Compound	Space group	System	Method	Remark	Result	measured
Sn₂Ag	Pnnm	-	PBEsol	-	volume 24.8 Å³/atom	-
Ag₄Au₃	Immm	+1.2% strain applied along the [010] axis	MACE-MPA-0 (machine-learned potential)	-	volume 18.0 Å³/atom	-
AlCuRh₂	P4/mmm	-	HSE06	-	heat of formation -0.66 eV per atom	-
Hg₄Mg₂SeS₅	Cm	-	GW (G₀W₀@r2SCAN)	-	calculated electronic band gap 1.59 eV	-
Bi₂Ca₃Ba₃SbH₃	R32	-	r2SCAN	-	lowest optical phonon frequency at Γ (imaginary shown as negative) 39.96 cm⁻¹	-
Ti₂Y₂SiGe	Imma	-	HSE06	-	D(E) averaged from about 0.4 eV below to about 0.4 eV above EF 0.694 states/eV per atom; isotropic shear modulus μ (Hill approximation) 53.67 GPa; Hill-averaged Young's modulus 135.7 GPa; maximum zone-centre phonon frequency ω_max of the modelled cell 303.9 cm⁻¹; energy relative to the composition-weighted average of YTiGe and YTiSi in their P4/nmm forms 0.385 meV atom⁻¹; Poisson's ratio νH in the Hill approximation 0.264	-
LiCu2Sb2	I4/mmm	-	PBEsol	-	calculated electronic band gap 0.00 eV	-
GaAlZn₃CdAg₂S₈	P1	-	HSE06	-	calculated minimum direct band gap 2.923 eV	-
PbSi₃CGe₃	Amm2	-	LDA	-	D(E) averaged from about 0.2 eV below to about 0.2 eV above EF 0.269 states/eV per atom	-
W₂VCN₂	Amm2	-	r2SCAN	-	total EPC strength λ 0.389; electron mean free path at room temperature 7.485 nm	-
Ru₂NbCN₂	Amm2	-	PBEsol	-	D(E) averaged from about 0.2 eV below to about 0.2 eV above EF 0.607 states/eV per atom; ħω_p (directional average) 3.355 eV; ρ0λ averaged over transport directions 12.30 10⁻¹⁶ Ω m²	-
ZnMg₃O₄	P4̄3m	pressurized to 16 GPa	r2SCAN	-	volume 10.7 Å³/atom	-
Al₂ZnPtY	I4mm	-	LDA	-	volume 17.7 Å³/atom	-
Ru₂LaGeP	I4mm	-	HSE06	-	calculated electronic band gap 0.00 eV	-
InGeS3	C2/m	-2% biaxial strain in the (001) plane	LDA	-	volume 21.2 Å³/atom	-
Ti3Pt4	I4/mmm	+1.6% uniaxial strain along [100]	r2SCAN	-	lowest optical phonon frequency at Γ (imaginary shown as negative) 61.91 cm⁻¹	-
BaP₂O₆	P3̄1m	-	PBEsol	-	calculated electronic band gap 5.07 eV	-
AlZnRhIr	F4̄3m	-	HSE06	without LO-TO splitting	highest optical phonon frequency at Γ 311 cm⁻¹	-
PbTa₂	I4/mmm	-	LDA	-	D(E) averaged from about 0.2 eV below to about 0.2 eV above EF 0.420 states/eV per atom; avg. Fermi velocity vF 5.308 10⁵ m/s	-
Ca₄AsBiO	I4mm	-	r2SCAN	-	average electron effective mass 0.27 m0	-
SnHgAg₂S₃Se	Cm	-	r2SCAN+SOC	-	heat of formation -0.32 eV per atom	-
GaInAg₂Te₄	I4̄	pressurized to 2 GPa	evGW@r2SCAN	-	calculated electronic band gap 1.29 eV	AgGa0.5In0.5Te2 (alloy, I-42d): band gap = 1.12 eV (film, 295 K, optical absorption edge)
Ni2Co3Pd	P-6m2	-1.5% biaxial strain in the (11-20) plane	optB88-vdW	-	net spin moment 1.12 μB per atom	-
Sr₃BaCl₄I₄	I4mm	-	r2SCAN	without LO-TO splitting	highest optical phonon frequency at Γ 159 cm⁻¹	-